Simulation summary

ruthenium cobalt nickel silicide RuCoNi2Si8 in R-3m, at p = 6 GPa by GGA-PBEsol → volume 13 Å³/atom
copper tin carbide Cu2SnC2 in Imm2 by rev-vdW-DF2 → volume 14 Å³/atom
rock-salt ZnO in Fm-3m, -0.5% uniaxial strain along [111] by PBEsol+D3(BJ) → volume 9 Å³/atom; vs measured: unstrained ZnO (P63mc): volume = 11.80 Å³/atom (diffraction)
ruthenium nickel silicide Ru5NiSi6 in C2/m, +1% uniaxial deformation along [010] by SevenNet-l3i5 (machine-learned potential) → volume 13 Å³/atom